| Compound | Symmetry | System | Method | Remark | Result | measured |
|---|---|---|---|---|---|---|
| monoclinic Ga4AlP2Bi3 | Cm | - | GGA-PBEsol | - | energy of formation -0.08 eV/atom | - |
| Sc2Ni2Si | Immm | -2.25% biaxial strain in the (001) plane | r²SCAN | - | lowest optical phonon at the zone centre (negative if imaginary) 161.2 cm⁻¹ | - |
| Ti4Ta4SeS3 | I4mm | - | r2SCAN+D3(BJ) | - | energy of formation -1.04 eV/atom | - |
| In4AlGaN6 | Pm | -1% uniaxial strain along [100] | r²SCAN | without LO-TO splitting | top optical phonon 685 cm-1 | - |
| tetragonal AgZn2InO4 | I-42m | -2% uniaxial strain along [110] | PET-MAD-S 1.6 (machine-learned potential) | without LO-TO splitting | top optical phonon 583 cm-1 | - |
| AgAu3In8 | Pm-3m | - | PET-OMAD-S (machine-learned potential) | - | energy of formation -0.19 eV/atom | - |
| tetragonal ZrNi6Al | P4/mmm | - | AM05 | - | volume 11.7 Å³/atom | - |
| VPd2 | Immm | -2.4% uniaxial strain along [001] | r2SCAN+SOC | - | volume 14.0 Å³/atom | unstrained VPd2 (Immm): volume 14.18 Å³/atom (diffraction) |
| rhombohedral KNa2Au3P2 | R-3m | - | r2SCAN+SOC | - | hole mass (harmonic mean over directions) 0.168 m_e | - |
| MgScRu | P-62m | - | r2SCAN+rVV10 | doubtful | density of states within about 0.2 eV of the Fermi level 0.487 states/eV per atom | - |
| SnSi2 | I-4m2 | - | LMBJ | - | calculated band gap 0.79 eV | - |
| monoclinic Ba2CuAgCd2S5 | Cm | - | MACE-MPA-0+D3(BJ) (machine-learned potential) | - | lowest optical phonon at the zone centre (negative if imaginary) 41.65 cm⁻¹ | - |
| triclinic BaSrAl4O8 | P1 | - | GGA-PBEsol | - | mean electronic relative permittivity 3.020; long-wavelength refractive index (mean over directions) 1.738 | - |
| HgZnO2 | C222 | - | GGA-PBEsol | without LO-TO splitting | top optical phonon 508 cm-1 | - |
| tetragonal TiW2Al2 | P4/mbm | - | SCAN | - | energy of formation -0.05 eV/atom | - |
| Ca3Mg2Cu2As4 | P-3m1 | - | r²SCAN | - | hole mass (harmonic mean over directions) 0.163 m_e | - |
| monoclinic Ga2AlB3N2As4 | Cm | - | r²SCAN | - | energy of mixing from GaB2NAs2 and GaAl2NAs2 in the P3m1 structure 105.8 meV/atom | - |
| monoclinic Sn2Ge2STe2Se | Pm | - | r2SCAN+rVV10 | - | lattice constant a 4.725 Å; lattice constant b 4.056 Å; lattice constant c 11.45 Å; density 5.670 g/cm³; mean distance to the nearest neighbour 2.652 Å; β of the conventional cell 90.76 ° | - |
| tetragonal BeZnSe2 | P-4m2 | - | PET-OMAD-S (machine-learned potential) | - | mean lattice thermal conductivity at 300 K 23.51 W/(m K); lattice thermal conductivity across the c axis at 300 K 25.91 W/(m K); lattice thermal conductivity along the c axis at 300 K 18.72 W/(m K); mean lattice thermal conductivity at 300 K with a single isotope of each element 26.15 W/(m K) | - |
| InGa3Al2P2As4 | P1 | - | r²SCAN | - | mean distance from In to its 4 nearest neighbours 2.584 Å | - |
| Y3CuPd2In3 | P-6 | - | r²SCAN | - | density 7.611 g/cm³; mean distance to the nearest neighbour 2.863 Å; lattice constant a 7.622 Å; lattice constant c 3.850 Å; mean distance from Cu to its 9 nearest neighbours 2.955 Å; mean distance from Pd to its 9 nearest neighbours 2.920 Å | - |
| orthorhombic ordered Ba0.25Ca0.75S | Cmmm | - | r2SCAN+rVV10 | - | volume 25.3 Å³/atom | - |
| tetragonal ordered MgS0.4Te0.6 | I-4m2 | - | GGA-PBEsol | - | calculated band gap 2.23 eV | - |
| K2HfH6 | P-62m | - | rSCAN | - | energy of formation -0.44 eV/atom | - |